[DFT-r2SCAN] rhombohedral NSiWZr (R3m): N(E) within ~0.2 eV of E_F = 0.593 states/eV per atom, Fermi-surface average of v_F = 3.530 10⁵ m/s
[LAK] MnP (P63/mmc): N(E) within ~0.2 eV of E_F = 0.479 states/eV per atom, Fermi-surface average of v_F = 4.527 10⁵ m/s, electron spin polarization in an energy window around E_F = -38.21 %, largest local magnetic moment (spin contribution) = 2.971 Bohr magnetons; vs observed: MnP (Pnma): ordered moment 1.3 μB (for Mn)
[revPBE] tetragonal AgC2ZnZr (I-4m2), under biaxial strain of -2.4% in the (001) plane, other dimensions fixed: N(E) within ~0.2 eV of E_F = 0.437 states/eV per atom, E_strain = 16.89 meV atom⁻¹, mean biaxial stress (tension positive) = -5.833 GPa
[DFT (LDA)] tetragonal lead iron tantalate (P4/mmm) (remark: not the ground state): N(E) within ~0.2 eV of E_F = 0.316 states/eV per atom, electron spin polarization in an energy window around E_F = -53.26 %, largest local magnetic moment (spin contribution) = 2.750 Bohr magnetons; vs observed: Pb2FeTaO6 (alloy, R3m): ordered moment 3.08 μB (for Fe, 10 K, neutron powder diffraction)
[r²SCAN+rVV10] monoclinic CrTa2TiW2 (C2/m), +3.6% uniaxial strain parallel to [100]: N(E) within ~0.2 eV of E_F = 0.404 states/eV per atom
[DFT (LDA)] LaYTi2O6 (P4/mmm), on the lattice of LaYAl2O6: N(E) within ~0.2 eV of E_F = 0.294 states/eV per atom
[rSCAN] trigonal GeSiSn (P-3m1), -2.25% uniaxial strain parallel to [11-20]: N(E) within ~0.2 eV of E_F = 0.035 states/eV per atom
[DFT-PBE] rocksalt scandium arsenide: N(E) within ~0.2 eV of E_F = 0.136 states/eV per atom, direction-averaged Drude plasma frequency = 3.106 eV, orientation-averaged ρλ product = 37.84 10⁻¹⁶ Ω m²
[revPBE] orthorhombic Ni3Pd (Cmmm): N(E) within ~0.2 eV of E_F = 1.572 states/eV per atom, electron spin polarization in an energy window around E_F = -79.12 %, largest local magnetic moment (spin contribution) = 0.769 Bohr magnetons
[DFT-PBE] tetragonal Co2Fe2MnNi (P4/mmm), same cell size and shape as Fe2Co2PtNi: N(E) within ~0.2 eV of E_F = 0.877 states/eV per atom, electron spin polarization in an energy window around E_F = -60.74 %, largest local magnetic moment (spin contribution) = 3.239 Bohr magnetons
[optB88-vdW] hexagonal SSeZr (P-6m2) (remark: doubtful): N(E) within ~0.2 eV of E_F = 0.190 states/eV per atom
[DFT-PBE] NiCoAl2 (P4/mmm), on the lattice of RhCoAl2: N(E) within ~0.2 eV of E_F = 0.463 states/eV per atom, Fermi-surface average of v_F = 4.958 10⁵ m/s, electron spin polarization in an energy window around E_F = 17.74 %, largest local magnetic moment (spin contribution) = 0.575 Bohr magnetons